DFT results

According to r2SCAN's bands fitted to HSE06's (with spin-orbit coupling), MgAg2GeTe4 (Pc) has a band gap of the bands used, in HSE06 with spin-orbit coupling of 1.04 eV. At the r2SCAN level, Sn6Ti2Ge2O5 (P21) shows a density of 5.21 g/cm³, an energy above competing phases of 118 meV/atom, a cohesive energy of 4.79 eV/atom and a states at Fermi level of 0.02 per eV per atom. At the r2SCAN level, CdAg2SiTe4 (Pmn21) shows a shear modulus of 15 GPa and a Young's modulus of 39 GPa. At the r2SCAN level, Cs2GeCl3F (010) (Pnma) shows a surface energy of 0.10 J/m². According to r2SCAN, RaSiO3 (P-1) has a calculated band gap of 4.29 eV. According to r2SCAN+rVV10, AlIn3Na4Te8 (P-4) has a volume of 36.1 Å³ per atom. At the r2SCAN level, antifluorite Li2O shows an electronic permittivity of 2.74, a lowest optical vibration of 453 cm⁻¹, a highest vibration at Γ, with the longitudinal shift of 728 cm⁻¹ and a polar coupling factor 1/ε∞ − 1/ε0 of 0.224. Experiment gives it an electronic permittivity of 2.68 (infrared reflectivity). According to r2SCAN, MoRuP8 (P-31c) (no spin) has a shear modulus of 124 GPa and a Young's modulus of 293 GPa. According to r2SCAN, Pd6PbNaO8 (Pm-3) has a bulk modulus of 168 GPa. According to Boltzmann equation in r2SCAN, MgB2O4 (I-4) (temperature: 300) has a mean lattice thermal conductivity at 300 K by the Boltzmann equation in r2SCAN of 8.57 W/(m K), a lattice thermal conductivity in its worst direction at 300 K by the Boltzmann equation in r2SCAN of 7.06 W/(m K), a ratio of the best direction's lattice thermal conductivity to the worst's at 300 K by the Boltzmann equation in r2SCAN of 1.32, a mean width of the phonons, as a share of their frequency, at 300 K by the Boltzmann equation in r2SCAN of 5.04 % and a share of the lattice thermal conductivity that is tunnelling between modes at 300 K by the Boltzmann equation in r2SCAN of 6.00 %. At the r2SCAN+rVV10 level, AlSiSe (R-3m) shows a density of 3.17 g/cm³, an energy above competing phases of -18 meV/atom and a cohesive energy of 4.33 eV/atom. At the r2SCAN with the gap of HSE06, with independent particles level, Ag7Y2O2IBr7Cl (I4mm) shows a film's extinction coefficient k at 193 nm of 1.08 and a film's refractive index n at 193 nm of 2.10.